compound	symmetry	system	measured	theory	remark	result
rock-salt RbH	Fm-3m	-	volume 27.35 Å³/atom (298 K, diffraction)	SevenNet-0 (machine-learned potential)	-	cell volume per atom 28.2 Å^3/atom
AgInPBr	No. 10	at a pressure of 6 GPa	-	GGA-PBEsol	-	distance from Br to its farthest first-shell neighbor 2.950 Å; ΔV/V -7.899 %
WSTe	-	sheet	-	HSE	-	calculated bandgap energy 1.86 eV
ordered Sc₀.₈₇₅In₀.₁₂₅N	No. 10	at a pressure of 6 GPa	-	GGA-PBE	-	calculated smallest direct gap 0.365 eV
cubic CsSnBr₃	No. 221	(110) biaxial strain, ε = -1%	-	r²SCAN	doubtful: the result may have an error that comes from the set-up or the analysis	effective mass of electrons 0.12 m0
W₄N₃	No. 139	using the Nb₄N₃ cell parameters	-	GGA-PBEsol	-	average nearest-neighbour interatomic distance 2.163 Å; average W-site bond length (first coordination sphere) 2.196 Å
Li₂NiZrO₄	No. 12	uniaxial [010] strain of -2.4%	-	rigid-ion Morse (force field)	-	strain energy 4.826 meV per atom; applied uniaxial stress (σ > 0 for tension) -6.401 GPa
Sn2ZrS6	P-3m1	-	-	PBE+D3(BJ)	-	calculated bandgap energy 0.89 eV
Ge₂Sb₂SeTe₄	No. 8	-	-	GGA-PBEsol	-	heat of formation -0.08 eV per atom
HfV₃O₈	No. 47	(001) biaxial strain, ε = +4.5%	-	GGA-PBEsol	-	distance from V to its farthest first-shell neighbor 2.121 Å; strain perpendicular to the (001) plane -1.829 %
beta-Zn2P2O7	C2/m	-	-	GGA-PBE	-	average nearest-neighbor distance at the 4-coordinate P site 1.553 Å
ZrBi	No. 194	-	-	GGA-PBE	-	N(E) within ~0.2 eV of E_F 0.468 states/eV per atom
BaCd₄La	No. 216	-	-	GGA-PBEsol	-	a-axis lattice constant 8.620 Å; mass per unit volume 7.529 g cm⁻³; average nearest-neighbour interatomic distance 3.209 Å; minimum first-shell distance around La 3.571 Å; distance from La to its farthest first-shell neighbor 3.732 Å
MgCrFe₄O₈	No. 44	-	-	r²SCAN	-	largest atomic spin magnetic moment 4.080 μ_B
In₂AlAsSb₂	No. 156	at a pressure of 4 GPa	-	GGA-PBEsol	-	ΔV/V -6.634 %
Fe4PtNi5	P2/m	-	-	EAM (force field)	-	cell volume per atom 11.3 Å^3/atom